Calculated properties

Compound; Space group; Case; experiment; Method; Remark; Result
cubic double perovskite Ba₂MgWO₆; -; -; -; r2SCAN; -; "modulus of rigidity (Hill average) 82.72 GPa; Young's modulus (Voigt–Reuss–Hill average) 206.5 GPa; Hill-averaged Poisson ratio 0.248; longitudinal wave velocity of the polycrystalline aggregate 5.860 km/s; polycrystalline transverse sound velocity 3.391 km/s"
PbSnMgTe3; Imm2; -; -; vdW-DF2; -; enthalpy of formation -0.52 eV atom⁻¹
orthorhombic MgFeIr; Imma; collinear uudd ordering; -; r2SCAN; doubtful; total energy with respect to the ferromagnetically initialised state -25.41 meV per Fe atom
monoclinic Zr₂CoNiSi₂; C2/m; uniaxially strained by -1.5% along [100]; -; PBEsol; -; average volume per atom 14.3 Å^3/atom
tetragonal CrCo₂Ge; P4/mmm; ε_biax = -0.8% in the (110) plane; -; r2SCAN; -; "density of states within about 0.2 eV of the Fermi energy 0.413 states/eV per atom; average vF 3.015 10⁵ m/s; spin polarization ratio near the Fermi energy 85.74 %; maximum local spin moment 2.306 μB; strain energy 1.401 meV atom⁻¹; average in-plane normal stress (+ tensile, − compressive) -2.256 GPa"
monoclinic C₁₈H₈N₄O₂; C2/m; uniaxially strained by +1% along [100]; -; DD-PBE0; -; theoretical minimum vertical band gap 3.734 eV
cubic PtCu₃; Pm3̄m; -; -; rSCAN; -; density of states within about 0.2 eV of the Fermi energy 0.408 states/eV per atom
Heusler TiCu₂Al; -; -; volume 13.66 Å³/atom (diffraction); SevenNet-0 (machine-learned potential); -; average volume per atom 13.6 Å^3/atom
tetragonal Zr₂VW₃; P4/mmm; -; -; r2SCAN; -; "mass per unit volume 12.55 g cm⁻³; nearest-neighbor distance averaged over all atoms 2.777 angstrom; a-axis lattice constant 3.216 angstrom; unit-cell edge length c 10.04 angstrom; Zr-site bond length averaged over the 14 nearest neighbours 3.056 angstrom"
tetragonal Li₂SrGeSe₄; I4̄2m; under 1.5 GPa; -; r2SCAN; -; "absorption edge at α = 10 μm⁻¹ 3.255 eV; reflectivity R(λ = 589 nm) 20.03 %; n(589 nm) 2.620; 589 nm extinction coefficient 0.005; n(193 nm) 2.046; 193 nm extinction coefficient 1.918"
tetragonal Mn₅B₃; I4/mcm; -; -; MACE-MPA-0 (machine-learned potential); -; K0 246 GPa
rhombohedral CdGaSbS; R3m; -; -; HSE06; -; theoretical minimum vertical band gap 0.885 eV